formula, symmetry, system, functional, remark, result, lab value
orthorhombic Nd₂Pt₈Si, "Amm2, #38", -, DFT (r2SCAN), -, volume per atom 18 Å^3/atom, -
tetragonal Pd₄Au₃Al, "I4/mmm, #139", -, DFT (r2SCAN), -, "net transport spin polarization along the majority-spin direction 0.00 %; lowest plasma frequency ωp along any direction 4.36 eV; maximum plasma frequency over all directions 4.52 eV; resistivity–mean free path product 21.8 10⁻¹⁶ Ω m²; product of bulk resistivity and mean free path along the most favourable axis 21.7 10⁻¹⁶ Ω m²; resistivity × electron MFP, worst axis 22.0 10⁻¹⁶ Ω m²", -
β-Li2SO4, P21/c, -, r2SCAN+rVV10, -, E_f -2.1 eV per atom, "formation enthalpy = -1436.4 kJ/mol (298.15 K, solution calorimetry)"
alpha-MnMoO4, C2/m, -, hybrid DFT (HSE06), -, calculated minimum vertical gap between the valence and conduction bands 3.36 eV, -
orthorhombic MgNiGa₄, "Cmcm, #63", -, DFT (r2SCAN), -, mass per unit volume 6.24 g cm⁻³; energy above the convex hull of competing phases 41 meV atom⁻¹; E_coh 3.16 eV per atom; Fermi-level density of states 0.30 per eV per atom, -
tetragonal BiSc₂O₂, "I4/mmm, #139", compare: mixture, BEEF-vdW against the same mixture relaxed again, -, BEEF-vdW energy relative to the mixture of competing phases 26 meV atom⁻¹, -
double perovskite NiMnSc₂O₆, -, -, r2SCAN+U, -, largest atomic magnetic moment 2.65 μB; net magnetization 0.59 T; FM stabilisation energy against the most favourable competing order 1 meV per magnetic atom, -
trigonal BaAs₂O₆, "P3̄1m, #162", -, DFT (r2SCAN), -, volume per atom 14 Å^3/atom, -
GaMoO3, C2/c, -, Boltzmann equation in r2SCAN+U, without scattering by spins, "ratio of κph along the most conductive direction to that along the least conductive (300 K, Boltzmann equation, r²SCAN+U) 1.48; lattice thermal conductivity along the least conductive direction at room temperature (r2SCAN+U) 11.8 W m-1 K-1; average lattice thermal conductivity at room temperature from the Boltzmann transport equation with r2SCAN+U 14.49 W m-1 K-1", -
OsAl3, P63/mmc, -, DFT (r2SCAN), -, rigidity modulus 88 GPa; elastic modulus 223 GPa, -
rhombohedral ZnAlSbTe, "R3m, #160", (112̄0) surface plane, DFT (r2SCAN), -, specific surface energy 0.5 J m⁻², -
monoclinic AlPSe₂S₂, "C2, #5", -, r2SCAN+rVV10, -, mass per unit volume 2.94 g cm⁻³; energy above the convex hull of competing phases 21 meV atom⁻¹; E_coh 3.70 eV per atom, -
cubic Rb₂LiScF₆, "Fm3̄m, #225", -, DFT (r2SCAN), -, volume per atom 14 Å^3/atom, -
triclinic MgCrV(PO₄)₂(OH)₂, "P1̄, #2", -, r2SCAN+U, -, mass per unit volume 3.33 g cm⁻³; energy above the convex hull of competing phases -14 meV atom⁻¹, -
tetragonal Fe2B, I4/mcm, -, DFT (r2SCAN), -, volume per atom 9 Å^3/atom, volume = 9.24 Å³/atom (diffraction)
monoclinic In₃AsS₃, "Cm, #8", -, G0W0@r2SCAN (with r2SCAN's spin-orbit coupling added), -, calculated lowest direct G₀W₀ quasiparticle gap including SOC 1.57 eV; calculated difference between the direct and fundamental band gaps (G0W0+SOC) 0.06 eV, -
triclinic GeVO(PO₄), "P1̄, #2", -, r2SCAN+U, -, volume per atom 12 Å^3/atom, -
hexagonal InAlO₃, "P6₃/mmc, #194", -, DFT (r2SCAN), -, r2SCAN full-QHA average linear CTE at room temperature 5.5 10⁻⁶/K; fraction of the positive contribution to thermal expansion canceled by modes with negative Grüneisen parameters at room temperature (r2SCAN) 2 %; minimum principal CTE α_min at room temperature (r2SCAN) 2.5 10⁻⁶/K; r2SCAN linear thermal expansion coefficient (LTEC) along the direction of maximum expansion at room temperature 6.8 10⁻⁶/K, -
cubic MoSi, "P2₁3, #198", -, DFT (r2SCAN), -, E_f -0.3 eV per atom, -
trigonal GdTiTaO₆, "P312, #149", -, hybrid DFT (HSE06), -, electronic part of the relative permittivity (εel) 4.30; lowest optical phonon frequency ω_opt(Γ) 6 cm⁻¹; maximum zone-center phonon frequency with LO-TO splitting 771 cm⁻¹; mean infrared-active phonon frequency 59 cm⁻¹; greatest of the three principal refractive indices 2.14, -
HfZr2Ir3, Immm, -, DFT (r2SCAN), -, magnetic moment 0.0 μ_B/atom, -
tetragonal Al₂SbAs, "I4̄2d, #122", (110) surface plane, r2SCAN+rVV10, -, specific surface energy 0.8 J m⁻², -
orthorhombic Mg₄ZnSe₅, "Cmc2₁, #36", -, evGW0 from r2SCAN, -, minimum direct band gap (evGW0) 4.38 eV, -
trigonal GaAlN₂, "P3m1, #156", -, "an optimally tuned hybrid (PBE-based, with a spin-orbit correction)", -, excess of the minimum direct energy gap over Eg as predicted by the optimally tuned hybrid 0.00 eV, -